DFT results

GGA-PBEsol predicts that a neutral V_Al center in tetragonal AlIn2SbAs2 [No. 119] (-3% biaxial epitaxial strain on (001) (ordered-phase indexing), 30-atom simulation cell) (remark: doubtful) has a total spin magnetic moment of the cell of 0.005 μ_B and a largest atomic spin magnetic moment of 0.001 μ_B.
MACE-MPA-0 (machine-learned potential) gives a neutral V_Se center (site 1 of 2) in monoclinic PdPtSe2S2 [No. 4] (24-site supercell, all Δμ = 0 relative to the elemental phases) (remark: doubtful: it includes the strain energy of another functional's geometry) a ΔEf of 1.93 eV.
GGA-PBE predicts that hexagonal Na3Sb [P63/mmc] has a formation enthalpy of -0.44 eV per atom. As measured, it has a formation enthalpy of -200 kJ/mol (298 K, thermochemical tables).
GGA-PBE predicts that a neutral As vacancy in In3P2As [Cm] (30-atom cell) has an average outward relaxation of the first-neighbor shell around the defect of -0.234 angstrom and a greatest distance moved by any host atom of 0.512 angstrom.
GGA-PBEsol gives the (100) facet of tetragonal Sn2CuZr [No. 129] (4.1 Å thick) a specific surface energy of 1.09 J/m^2.
EAM (force field) predicts that the (111) facet of cubic AgW3 [No. 221] (9.2 Å thick) has a specific surface energy of 1.82 J/m^2.
r2SCAN meta-GGA gives a (110) thin film of PdAsSe (thickness ≈ 9 Å) an E_vac − EF of 5.16 eV.
r2SCAN meta-GGA gives the (110) surface of ZrTi2N2O [I4mm] (4.4 Å film) a specific surface energy of 1.27 J/m^2.
GGA-PBE gives monoclinic Ti5TlSe8 [No. 12] a cell length a of 18.91 angstrom, a cell length b of 3.575 angstrom and a length of lattice vector c of 9.237 angstrom. When it is measured, a = 18.773, b = 3.583, c = 9.107 Å (diffraction, on the paper's own axes).
GGA-PBEsol gives the (001) facet of B1 aluminium nitride (10.1 Å thick) a CBM depth below vacuum of 1.44 eV. In experiments on AlN (wurtzite, P63mc), the electron affinity is 1.9 eV (298 K).
PBE+D3(BJ) gives tetragonal AuCl (gold monochloride) [No. 141] a formation enthalpy of -0.20 eV per atom. When it is measured, the formation enthalpy is -35.2 kJ/mol, or -0.182 eV/atom (298 K).
HSEsol predicts that the (010) facet of monoclinic SnGe2Se3 [No. 8] (6.0 Å thick) has a computed bandgap of 1.03 eV.
PBE+D3(BJ) gives a neutral Se_i center in monoclinic SnSiS2Se2 [No. 6] (24-atom host supercell) a greatest distance moved by any host atom of 0.706 angstrom.
rVV10 gives a 2D sheet of monoclinic SnGeSSe [No. 6] (layer count 2) an average nearest-neighbor distance of 2.581 angstrom, an out-of-plane distance between the outermost atoms of 8.250 angstrom and a mean layer spacing of 5.508 angstrom.
HSE06@PBE predicts that the (010) facet of orthorhombic HfSiO4 (hafnium orthosilicate) [No. 65] (6.5 Å thick) has a computed smallest valence-to-conduction band gap at the same k-point of 3.997 eV.
GGA-PBE predicts that a neutral Li-on-Na antisite in NaLiNb2O6 [R3] (40-atom cell, from the pure elements) (remark: doubtful: it includes the strain energy of another functional's geometry) has a ΔEf of -0.43 eV.
GGA-PBEsol gives the (11-20) facet of trigonal ordered In0.5Ga0.5Sb [No. 156] (4.4 Å thick) an average nearest-neighbor distance of 2.647 angstrom, a slab thickness between the outermost nuclei of 3.021 angstrom and a minimum interatomic distance of 2.604 angstrom.
DFT-LDA gives a Pb_Co center in orthorhombic CoKO2 [No. 67] (substitution level 1/8) a total spin magnetic moment of the cell of 3 μ_B and a largest atomic spin magnetic moment of 2.227 μ_B.
GGA-PBE predicts that monoclinic H4MnO2BrCl [No. 8] has a formation enthalpy of -1.00 eV per atom.
revPBE predicts that the (100) facet of orthorhombic WTiO5 [No. 31] (5.7 Å thick) has an IP of 6.71 eV.
BLYP predicts that a 2D sheet of Sb3GaSe4Te2 (remark: doubtful) has a CBM depth below vacuum of 4.38 eV.
DFT-LDA gives a Bi_Sn center (site 5 of 6) in triclinic Sn6Ge3Si5 [No. 1] (substitution level 1/12) (remark: doubtful) a density of electronic states g(E) within roughly 0.4 eV on either side of the Fermi level of 0.153 states/eV per atom.
PBEsol+D3(BJ) predicts that a 2D sheet of rhombohedral bismuth triselenide (layer count 2) has an IP of 5.52 eV.
DFT-LDA predicts that In substituting for Sn in SnGe [Pmma] (6.25% In) has a density of electronic states g(E) within roughly 0.4 eV on either side of the Fermi level of 0.132 states/eV per atom.